DFT results

When strontium hafnate (space group R3m, rhombohedral) is calculated with WC, the volume is 13.8 Å³ per atom.
We ran MACE-MPA-0+D3(BJ) (machine-learned potential) on lithium gallate (space group Pna21, orthorhombic) and found that its volume is 10.9 Å³ per atom. Experimentally, LiGaO2 (Pna21) has a volume of 10.75 Å³/atom (diffraction).
When LaYS3 (space group P3m1) (+3.6% uniaxial strain along [0001]) is calculated with PBE, the volume is 25.5 Å³ per atom.
When rock-salt indium arsenide (space group Fm-3m, cubic) (-0.8% biaxial strain in the (111) plane) is calculated with r2SCAN, the volume is 22.8 Å³ per atom. In the lab, unstrained InAs (F-43m) shows a volume of 27.79 Å³/atom (diffraction).
When WMoN2 (space group P3m1, trigonal) (-1% biaxial strain in the (10-10) plane) is calculated with PBEsol, the volume is 9.8 Å³ per atom.
When HfSnO4 (space group Cmmm, orthorhombic) (+3% uniaxial strain along [100]) is calculated with rev-vdW-DF2, the volume is 12.9 Å³ per atom.
We ran PBE on Rb2Ge2H5Br (space group P4/mmm, tetragonal) and found that its volume is 19.0 Å³ per atom.
When NbCu5 (space group R-3c) is calculated with PBE, the volume is 13.1 Å³ per atom.
When Pt5PdGe2Si (space group Amm2) is calculated with SevenNet-0 (machine-learned potential), the volume is 15.6 Å³ per atom.
We ran SCAN on Al2PAs (space group Pmn21, orthorhombic) and found that its volume is 21.6 Å³ per atom.
We ran SevenNet-l3i5+D3(BJ) (machine-learned potential) on wurtzite silicon carbide (started as wurtzite) and found that its volume is 10.3 Å³ per atom. In experiments on SiC (P63mc), the volume is 10.34 Å³/atom (diffraction).
When V2Ni21C6 (space group Fm-3m) is calculated with PBE, the volume is 9.5 Å³ per atom.
We ran PBEsol on Hf3ZrO8 (space group P-42m, tetragonal) (+1% uniaxial strain along [001]) and found that its volume is 11.0 Å³ per atom.
We ran PBEsol on ZrO2 (space group Pca21) and found that its volume is 11.2 Å³ per atom. As measured, it has a volume of 11.28 Å³/atom (diffraction).
We ran GFN1-xTB (tight binding) on willemite-II silicon nitride and found that its volume is 10.4 Å³ per atom. As measured, Si3N4 (P63/m) has a volume of 10.40 Å³/atom (295 K, diffraction).
When SnGeSe4 (space group P-3m1, trigonal) is calculated with r2SCAN+D3(BJ), the volume is 24.6 Å³ per atom.
When alpha-quartz SiO2 (space group P3221) (+2% uniaxial strain along [0001]) is calculated with PBEsol, the volume is 13.1 Å³ per atom. In experiments on unstrained SiO2 (P3221), the volume is 12.56 Å³/atom (diffraction).
We ran r2SCAN on ZnCdO2 (space group P4/mmm, tetragonal) and found that its volume is 11.6 Å³ per atom.
We ran PET-OMat-S (machine-learned potential) on HfTiSi3Ge (space group Cm) and found that its volume is 15.8 Å³ per atom.
We ran PBE+U on Eu2Mn9Ru5 (space group I-42m, tetragonal) and found that its volume is 16.1 Å³ per atom.
When In6GaSb7 (space group R3m, rhombohedral) (+1.6% biaxial strain in the (0001) plane) is calculated with PBE, the volume is 36.4 Å³ per atom.
When Pb2SeTe (space group R-3m, rhombohedral) is calculated with r2SCAN, the volume is 32.1 Å³ per atom.
When zinc indium sulfide (space group P63mc, hexagonal) (-1% uniaxial strain along [1-100]) is calculated with PBE+D3(BJ), the volume is 22.6 Å³ per atom. Experiment gives unstrained ZnIn2S4 (P63mc) a volume of 22.63 Å³/atom (diffraction).
When HfTiN2 (space group P-6m2) (-2% biaxial strain in the (11-20) plane) is calculated with MACE-MPA-0 (machine-learned potential), the volume is 10.3 Å³ per atom.
When Ba2SnTiO6 (space group P4/mmm) (+2% uniaxial strain along [100]) is calculated with rigid-ion Morse (force field), the volume is 13.5 Å³ per atom.
We ran MACE-MPA-0 (machine-learned potential) on Ti3ZrO8 (space group I-42m, tetragonal) and found that its volume is 10.8 Å³ per atom.
When SnSiO4 (space group P2, monoclinic) (+1% biaxial strain in the (001) plane) is calculated with rigid-ion Morse (force field), the volume is 16.3 Å³ per atom.
We ran PET-OMat-S (machine-learned potential) on AgPd (space group P3m1, trigonal) (+2.4% biaxial strain in the (11-20) plane) and found that its volume is 16.9 Å³ per atom.
When K5AuPBi (space group P63mc, hexagonal) is calculated with PET-MAD-S 1.6+D3(BJ) (machine-learned potential), the volume is 35.6 Å³ per atom.
We ran PBEsol on KIn2Ga (space group F-43m, cubic) and found that its volume is 25.7 Å³ per atom.
We ran PBE on In2GeSiO7 (space group Cm, monoclinic) and found that its volume is 12.9 Å³ per atom.
We ran SevenNet-0 (machine-learned potential) on CuCrTe2 (space group P-4m2, tetragonal) (+1% uniaxial strain along [100]) and found that its volume is 28.0 Å³ per atom.